Computed values

OFR2 predicts that K2FeRuO6 in R3m, No. 160 (-1.5% uniaxial deformation along [0001], cell otherwise fixed) has a N(E) within ~0.2 eV of E_F of 0.272 states/eV per atom, a spin polarization ratio near the Fermi energy of -12.13 % and a maximum atom-resolved spin moment of 1.348 μ_B.

WC gives SnPbMg2Se2Te2 in P3m1, No. 156 (biaxial ε_∥ = -3%, (0001) plane) a hole effective mass m_h* harmonically averaged over directions of 0.553 mₑ, an E_strained − E_unstrained of 12.25 meV atom⁻¹ and an average in-plane stress (tensile positive) of -2.162 GPa.

rev-vdW-DF2 gives Zr3S2Se2Te2 in P3m1, No. 156 (ordered P3m1 structure with 21% unlike-atom pairs) a N(E) within ~0.4 eV of E_F of 0.482 states/eV per atom.

r2SCAN predicts that ordered Hf0.5Ti2.5C2 in P3m1, No. 156 (under an applied pressure of 16 GPa) has a N(E) within ~0.2 eV of E_F of 0.287 states/eV per atom.

r2SCAN gives Ca2Cu2Cr2TeS5 in Pm, No. 6 a crystal density of 4.268 g/cm³, a ⟨d_NN⟩ of 2.469 Å, a length of lattice vector a of 7.849 Å, a unit cell dimension b of 3.739 Å, a length of lattice vector c of 8.218 Å and a cell angle beta (conventional cell) of 104.9 °.

r2SCAN gives KTiF2Cl2 in P4/mmm, No. 123 a heat of formation of -2.81 eV per atom.

HSE06+D3 gives C6H12N2O8 in P-1, No. 2 (under an applied pressure of 4 GPa) a length of lattice vector a of 5.687 Å, a unit cell dimension b of 5.950 Å, a length of lattice vector c of 7.008 Å, a crystal density of 1.908 g/cm³, a ⟨d_NN⟩ of 1.120 Å and a minimum first-shell distance around O of 1.000 Å. Experiment gives C6H12N2O8 (P-1) a = 6.149, b = 6.198, c = 7.364 Å (single crystal, 120 K, single-crystal X-ray diffraction, on the paper's own axes).

HSE06 gives Ag2ZnGa2S5 in Cm, No. 8 a calculated VBM–CBM gap of 1.69 eV.

HSE06 gives SrCa2Te3 in C2/c, No. 15 a cell volume per atom of 34.2 Å³/atom.

WC predicts that MnFe5PtCo in Amm2, No. 38 (under an applied pressure of 5 GPa) has a N(E) within ~0.2 eV of E_F of 0.924 states/eV per atom, a spin polarization ratio near the Fermi energy of 9.52 % and a maximum atom-resolved spin moment of 2.615 μ_B.

SevenNet-0 (machine-learned potential) gives Pb2ScBiO6 in Fm-3m, No. 225 a minimum optical phonon frequency ω_min at the Γ point (imaginary modes negative) of -190.8 cm⁻¹.

r2SCAN gives Sn4S6SeTe in R3m, No. 160 (shear strain of +3.6% between the [11-20] and [0001] directions) an E_strained − E_unstrained of 2.697 meV atom⁻¹ and a τ of 0.941 GPa.

r2SCAN predicts that Pd2Mn in Pnma, No. 62 (remark: not the ground state) has a calculated VBM–CBM gap of 0.00 eV.

PET-OMAD-S (machine-learned potential) predicts that PbS in Amm2, No. 38 (biaxial ε_∥ = +1.5%, (001) plane) (remark: doubtful: it relaxed to a cell whose proportions differ from the given one's by over 8%) has a cell volume per atom of 29.3 Å³/atom. In the lab, unstrained PbS (Fm-3m) shows a volume of 25.98 Å³/atom (200 K, diffraction).

LDA gives VSb3Te8 in R-3m, No. 166 (remark: doubtful: it includes the strain energy of another functional's geometry) a heat of formation of -0.06 eV per atom.

PET-OMAD-S (machine-learned potential) predicts that InGa5BAs7 in R3m, No. 160 has a Voigt–Reuss–Hill shear modulus of 35.73 GPa, a VRH Young's modulus of 91.06 GPa, an elastic stiffness coefficient c11 of 116.4 GPa, an elastic stiffness coefficient c12 of 43.81 GPa, an elastic stiffness coefficient c13 of 35.41 GPa and an elastic stiffness coefficient c33 of 144.7 GPa.